Computed values

[PET-OMat-S (machine-learned potential)] ErVO3 (Pm-3m): minimum optical phonon frequency ω_min at the Γ point (imaginary modes negative) = -170.6 cm⁻¹
[SevenNet-l3i5 (machine-learned potential)] PtAuSi2 (P2_1/m): minimum optical phonon frequency ω_min at the Γ point (imaginary modes negative) = 18.34 cm⁻¹
[PBE] inverse perovskite Ca3SnO, -0.75% biaxial strain in the (001) plane: ΔE vs. the undeformed cell = 0.851 meV per atom, ⟨σ_∥⟩ (tension positive) = -0.861 GPa
[PBEsol] InGaSb2 (P3m1), -2% uniaxial strain along [11-20]: mean lateral strain ε_lat = 0.508 %
[SevenNet-0 (machine-learned potential)] MnRuSn4 (I422) (remark: without LO-TO splitting): top zone-centre optical mode = 169 cm⁻¹
[PBE] Fe5Pd (P-3m1) (remark: not the ground state): total magnetic moment per atom = 2.3 Bohr magnetons per atom
[LDA] HfWO5 (Pmn2_1): ΔH_f = -3.0 eV per atom
[LDA] ScN (Fm-3m), on the lattice of TiN: electronic density of states near the Fermi level (within about 0.2 eV) = 0.049 states/eV per atom, Hill shear modulus = 254.1 GPa, modulus of elasticity (Hill average) = 640.6 GPa, elastic stiffness c11 = 963.8 GPa, elastic stiffness c12 = 186.9 GPa, elastic stiffness c44 = 190.0 GPa
[PET-OMat-S (machine-learned potential)] PdCrO2 (C2/m), +2% biaxial strain in the (001) plane (remark: doubtful): mean atomic volume = 12 Å3/atom
[PBE] In2GaAlP4 (Pmm2): ΔH_f = -0.4 eV per atom
[PBE] SnSi5C6 (P3m1), -2.4% biaxial strain in the (0001) plane: mean atomic volume = 11 Å3/atom
[PW91] NiCu3 (Pm-3m) (remark: without LO-TO splitting): top zone-centre optical mode = 285 cm⁻¹
[PBEsol] Ge3Si7 (Imm2), -1.6% biaxial strain in the (001) plane: ΔE vs. the undeformed cell = 5.429 meV per atom, ⟨σ_∥⟩ (tension positive) = -2.671 GPa
[PBEsol] SC16 GaAs, at 1 GPa (remark: doubtful): minimum optical phonon frequency ω_min at the Γ point (imaginary modes negative) = 62.15 cm⁻¹
[r2SCAN+D3(BJ)] InGaS2 (R3m) (remark: doubtful: it includes the strain energy of another functional's geometry): ΔH_f = -0.8 eV per atom
[PET-OMAD-S (machine-learned potential)] CSi9 (R3m): Hill shear modulus = 53.13 GPa, modulus of elasticity (Hill average) = 134.8 GPa, elastic stiffness c11 = 163.6 GPa, elastic stiffness c12 = 58.98 GPa, elastic stiffness c13 = 54.74 GPa, elastic stiffness c33 = 215.8 GPa
[TPSS] ZnGeO3 (R3c), on the lattice of ZnSnO3: effective mass of electrons = 0.13 m_0
[PBEsol] InLiO (Pmmm), at 15 GPa: mass density = 6.659 g/cm³, nearest-neighbor distance averaged over all atoms = 2.050 Å, mean distance between the lithium site and the 2 closest atoms = 1.990 Å
[PBEsol] fcc Pt: mean atomic volume = 15 Å3/atom; vs lab value: volume 15.08 Å³/atom (diffraction)
[PET-OMat-S (machine-learned potential)] WMoAl10 (P312), at 8 GPa: mean atomic volume = 15 Å3/atom
[SevenNet-l3i5+D3(BJ) (machine-learned potential)] GaNO4 (I-4): minimum optical phonon frequency ω_min at the Γ point (imaginary modes negative) = 160.0 cm⁻¹
[PBEsol] SrLaGaO4 (I4mm), -0.5% biaxial strain in the (100) plane: ΔE vs. the undeformed cell = 0.679 meV per atom, ⟨σ_∥⟩ (tension positive) = -1.466 GPa
[LDA] RbFeCl4 (P4/mmm) (remark: doubtful: it includes the strain energy of another functional's geometry): ΔH_f = -1.3 eV per atom
[rigid-ion Morse (force field)] SiO2 (P2_12_12_1): mean atomic volume = 13 Å3/atom; vs lab value: volume 15.57 Å³/atom (diffraction)